Simulation summary

| Compound | Space group | Case | Theory | Lowest direct r2SCAN+G0W0 bandgap [eV] | Energy difference between the lowest direct and fundamental quasiparticle gaps (G₀W₀, r²SCAN starting point) [eV] | experimental value |
|---|---|---|---|---|---|---|
| Bi4O7 | Pnma, no. 62 | start: r²SCAN | G₀W₀@r2SCAN | 1.79 | 0.00 | Bi4O7 (P-1): band gap = 1.82 eV (powder, UV-vis diffuse reflectance) |
| Sn2Sb2Te5 | P-3m1, no. 164 | start: r²SCAN | G₀W₀@r2SCAN | 0.48 | 0.00 | - |